crystal, space group, case, theory, remark, result, measured
Ag1 F6 K1 Pb1, #149, -, PBEsol, without LO-TO splitting, highest zone-center phonon 465 cm⁻¹, -
H2 Rb1 Sn1, #5, -, LDA, doubtful, electron effective mass 0.44 electron masses, -
In, #63, -, sX-LDA, -, computed band gap 0.00 eV, "In (I4/mmm): band gap = 0 eV (a metal, no gap)"
Ga1 N3 Sc2, #139, "(001) biaxial strain, ε = +2%", PBEsol, without LO-TO splitting, highest zone-center phonon 673 cm⁻¹, -
Ti2ZnGa, I4/mmm, -, r2SCAN, -, formation energy -0.40 eV per atom, -
Rh1 W1, #129, -, MS1, -, volume 14.7 Å³ per atom, -
Sc1 Sn1 Te1, #129, -, HSE06, -, density of states within about 0.2 eV of the Fermi level 0.348 states/eV per atom, -
O7 Sc2 Sr3, #139, in the Ba3Sc2O7 lattice, MACE-MPA-0 (machine-learned potential), without LO-TO splitting, highest zone-center phonon 522 cm⁻¹, -
Al1 Mg1 Zn1, #107, -, SCAN, -, volume 16.8 Å³ per atom, -
Ag2 Pt1 Zr1, #63, in the ZrPtPd2 lattice, PBEsol, -, phonon-limited resistivity at 300 K 55.3 μΩ cm, -
Pb1 Si5 Sn2, #111, in the Sn2GeSi5 lattice, HISS, -, computed band gap 0.71 eV, -
Ca2PtAuP2, P-6m2, -, LAK, -, density of states within about 0.2 eV of the Fermi level 0.224 states/eV per atom, -
cubic perovskite KTaO3, -, +1% uniaxial deformation along [110], HSE06, -, computed band gap 3.46 eV, KTaO3 (Pm-3m): band gap = 3.5 eV (n-type)
Bi1 K1 Se2, #160, at a pressure of 4.5 GPa, HSE06, -, computed band gap 1.74 eV, "Bi1 K1 Se2 (R-3m) at ambient pressure: band gap = 1.09 eV (powder, diffuse reflectance)"
SrYAuSeTe2, Cmcm, -, HSE06, -, lattice constant a 4.345 Å; lattice constant b 14.55 Å; lattice constant c 10.83 Å; density 6.860 g/cm³; mean distance to the nearest neighbour 2.826 Å; mean distance from Au to its 4 nearest neighbours 2.708 Å, -
CdZn3S2Se2, P3m1, -, Stillinger-Weber (force field), -, lowest optical phonon at the zone centre (negative if imaginary) 55.30 cm⁻¹, -
Al2 Ga3 Lu1, #164, -, PBEsol, -, density of states within about 0.2 eV of the Fermi level 0.211 states/eV per atom; shear modulus (Hill average) 46.42 GPa; Young's modulus (Hill average) 116.4 GPa; elastic constant C11 145.3 GPa; elastic constant C12 67.75 GPa; elastic constant C13 35.33 GPa, -
Cd5 Se4 Te2 Zn1, #8, -, WC, -, computed band gap 0.31 eV, -
monoclinic Ga2O3, -, -1% uniaxial deformation along [010], HSE06, -, computed smallest direct gap 4.266 eV, "unstrained Ga2O3 (β, C2/m): smallest direct gap = 4.9 eV (ARPES)"
Al1 As2 Ga3 P2, #156, +2.4% uniaxial deformation along [1-100], MACE-MPA-0 (machine-learned potential), -, "energy relative to the unstrained cell 4.046 meV/atom; uniaxial stress, positive in tension 2.438 GPa", -
Ag2 Ga2 Ge1 O6, #12, at a pressure of 9 GPa, DD-r²SCANH, -, computed smallest direct gap 3.680 eV, -
CuAl3P2Se2, P-4m2, -, r²SCAN+D3(BJ)-ATM, -, lowest optical phonon at the zone centre (negative if imaginary) 64.04 cm⁻¹, -
Bi1 Cs2 S3 Se1 Y1, #6, -, PBEsol, -, computed smallest direct gap 2.200 eV, -
Mo1 S2 Se2 Sn1, #187, -, r²SCAN+rVV10+SOC, doubtful: the gap is so narrow that the bands may be crossed or inverted, computed smallest direct gap 1.073 eV, -